Formula & Symmetry & System & lab value & Functional & Remark & Result \\
\hline
HfCSi & Fdd2 & P = 1.5 GPa & - & PET-OMAD-S (machine-learned potential) & - & cell volume per atom 13.5 Å³/atom \\
Ga$_2$In$_2$AsSb$_3$ & Pm & - & - & GGA-PBEsol & - & cell volume per atom 30.0 Å³/atom \\
alpha-Si$_3$N$_4$ & P31c & (0001) in-plane biaxial strain of -2.25% & unstrained Si3N4 (P31c): volume = 10.49 Å³/atom (diffraction) & MACE-MPA-0 (machine-learned potential) & - & cell volume per atom 10.3 Å³/atom \\
BeBrCl & Ima2 & -1% uniaxial strain along [001] & - & PBE+D3(BJ) & - & strain energy E$_s$ 0.107 meV per atom; uniaxial stress (+ tensile, − compressive) -0.099 GPa \\
LiNbO$_2$ & P$\bar{6}$m2 & - & - & GGA-PBE & - & ΔE$_f$ -1.87 eV/atom \\
CuAu-I-type Ga$_2$AsSb & - & - & - & MACE-MPA-0 (machine-learned potential) & - & polycrystalline shear modulus in the Voigt-Reuss-Hill approximation 27.45 GPa; modulus of elasticity (Hill average) 69.80 GPa; C11 92.53 GPa; C12 17.76 GPa; C13 40.24 GPa; C33 76.63 GPa \\
tetragonal SrTiO$_3$ & I4/mcm & (001) in-plane biaxial strain of -1.5% & unstrained SrTiO3 (cubic perovskite, Pm-3m): highest zone-centre phonon = 544 cm⁻¹ (single crystal, 300 K, infrared ellipsometry) & GGA-PBEsol & without LO-TO splitting & highest Γ-point phonon frequency 835 1/cm \\
SnZrSe4 & - & sheet & - & RPBE+SOC & - & electronic density of states near the Fermi level (within about 0.2 eV) 0.192 states/eV per atom \\
K$_5$SnAs$_3$ & P2$_1$/c & - & volume = 32.29 Å³/atom (293 K, diffraction) & GGA-PBEsol & - & cell volume per atom 32.0 Å³/atom \\
Fe5Co2PdNi2 & P4/mmm & at 4 GPa & - & PET-OMat-S (machine-learned potential) & - & cell volume per atom 11.7 Å³/atom \\
IrCu$_2$Al$_3$ & Cmmm & (001) in-plane biaxial strain of +2.4% & - & r²SCAN & - & maximum distance from Al to its first-shell neighbors 3.053 Å; perpendicular strain ε$_⊥$ along the (001) normal -2.562 % \\
cubic SrSnO$_3$ & Pm$\bar{3}$m & uniaxial [001] strain of -1% & unstrained SrSnO3 (perovskite, Pnma): optical gap = 4.06 eV & HSE06@PBE & - & calculated bandgap 2.77 eV \\
LaCuOS & P4/nmm & (110) in-plane biaxial strain of +1.5% & - & GGA-PBE & doubtful: the result may have an error that comes from the set-up or the analysis & electron effective mass 0.46 m0 \\
EuZnSe$_2$ & R$\bar{3}$m & - & - & MACE-MPA-0 (machine-learned potential) & - & ΔE$_f$ -1.16 eV/atom \\
HfSiO$_4$ & C2 & - & - & PBE+U & - & calculated lowest direct bandgap 5.072 eV \\
HfSnSi2O8 & I-4m2 & - & - & GGA-PBE & - & electron effective mass 0.41 m0 \\